First-principles data

[DFT (PBEsol)] Pb4GeTe5 in I4, (110) surface, 14.2 Å film: ionization energy = 4.52 eV
[DFT (PBEsol)] Cu3Au-type MnPd3, neutral Pd on the Mn site, supercell of 32 atoms, under manganese-rich conditions: formation enthalpy = 1.08 eV
[HSEsol+SOC] RhBi2 (010) surface in P21/c, no. 14, thickness t = 13.6 Å: theoretical band gap Eg = 0.00 eV [experimental value: bulk RhBi2 (phase not stated): band gap 0 eV (a metal, no gap)]
[r²SCAN+rVV10] LaCuO3 (010) surface in Ama2, no. 40, thickness t = 12.7 Å: ionization energy = 4.88 eV
[DFT (PBEsol)] Hf3P (010) surface in Cmcm, no. 63, thickness t = 15.4 Å: specific surface energy = 2.07 J/m^2
[DFT (PBEsol)] delafossite PdCoO2 (11-20) surface, thickness t = 5.6 Å: theoretical band gap Eg = 0.00 eV [experimental value: bulk PdCoO2 (R-3m): band gap 0 eV (a metal, no gap)]
[HSE06 hybrid DFT] MgHg3S3Se in R3m, no. 160: theoretical largest eigenvalue gap in the neighborhood of the Fermi level = 0.490 eV, theoretical gap between the highest occupied and lowest unoccupied levels = 0.490 eV
[BEEF-vdW] Ba3Pt3Ga in P-1: average DOS within approximately ±0.4 eV of the Fermi level = 0.456 states/eV per atom
[SevenNet-0 (machine-learned potential)] Ti2NiPtGe2 in P-4m2, no. 115: G_Hill = 24.84 GPa, E_Hill = 70.06 GPa, enthalpy of mixing ΔH_mix from the F-43m end members TiPtGe and TiNiGe = 10.99 meV atom⁻¹, isotropic Poisson ratio (VRH) = 0.410, longitudinal wave velocity of the polycrystalline aggregate = 4.453 km s⁻¹, vt (polycrystal) = 1.736 km s⁻¹
[vdW-DF2] Mg4LaZn8 in C2/m, no. 12: average DOS within approximately ±0.4 eV of the Fermi level = 0.333 states/eV per atom
[r2SCAN meta-GGA] BaMo3Se3 in P63/m, no. 176: average DOS within approximately ±0.4 eV of the Fermi level = 0.481 states/eV per atom
[DFT-LDA] Ti2Rh3 in I4/mmm, (001) surface, 22.4 Å film: average DOS within approximately ±0.2 eV of the Fermi level = 0.700 states/eV per atom
[r²SCAN+D3(BJ)-ATM] TiVC in I-4m2, neutral C vacancy (next to 4 Ti and 2 V), 30-atom cell, from the pure elements: formation enthalpy = 2.54 eV
[r²SCAN+D3(BJ)] W5S7Se3 in Cm, sheet, 2 layers: electron effective mass m* = 0.31 m_0
[HSE06 hybrid DFT] MgHgGePbP4 in I-4, no. 82: hole eff. mass (directional harmonic avg.) = 0.155 m_0, enthalpy of mixing ΔH_mix from the I-4 end members Hg2GePbP4 and Mg2GePbP4 = -1.369 meV atom⁻¹
[r2SCAN meta-GGA] Cs2AgAuF6 in I4/mmm, no. 139: cell volume per atom = 18.9 Å3/atom